DFT results

| Crystal | Symmetry | Case | measured | Method | Remark | Volume [Å³ per atom] |
|---|---|---|---|---|---|---|
| In3AlSb2As2 | R3m | - | - | PET-OMat-S (machine-learned potential) | - | 31.3 |
| HfSiO4 | I41/amd | +0.5% uniaxial strain along [001] | unstrained HfSiO4 (I41/amd): volume 10.73 Å³/atom (diffraction) | SevenNet-l3i5 (machine-learned potential) | - | 11.0 |
| niobium molybdenum sulfide (NbMoS4) | Amm2, #38 | - | - | r2SCAN+D3(BJ) | - | 18.7 |
| CoCu5 intermetallic | P4/mmm, #123 | - | - | PBEsol | - | 11.2 |
| palladium silver nitride (PdAg3N) | Pm-3m, #221 | - | - | HSE06 | - | 15.4 |
| cadmium hafnium oxide (Cd2HfO4) | C2/m, #12 | +2.25% (001) biaxial strain | - | r2SCAN+rVV10 | - | 13.6 |
| GeSi2Sn | P3m1, #156 | - | - | r²SCAN | - | 24.1 |
| TiNi4Ga intermetallic | C2/m, #12 | - | - | r²SCAN | - | 11.7 |
| TiMnCoSn intermetallic | F-43m, #216 | +1.5% (001) biaxial strain | - | PBEsol | - | 13.7 |
| MgHf2Zr intermetallic | P4mm, #99 | - | - | r2SCAN-L | - | 22.4 |
| AlAs3In3P | R3m, #160 | -1.5% strain applied along the [1-100] axis | - | MACE-MPA-0 (machine-learned potential) | - | 27.0 |
| Ti2MoPt | Fm-3m | - | - | BEEF-vdW | - | 15.6 |
| HfCo3Zn2 intermetallic | P4/mmm, #123 | - | - | r²SCAN | doubtful | 13.2 |
| hafnium titanium oxide (HfTi2O) | Cmmm, #65 | - | - | PBEsol | - | 14.1 |
| BiMg4P2Rb | R-3m, #166 | - | - | r²SCAN | - | 27.0 |
| magnesium cadmium selenide (MgCd3Se4) | P-43m, #215 | - | - | PBEsol | - | 27.7 |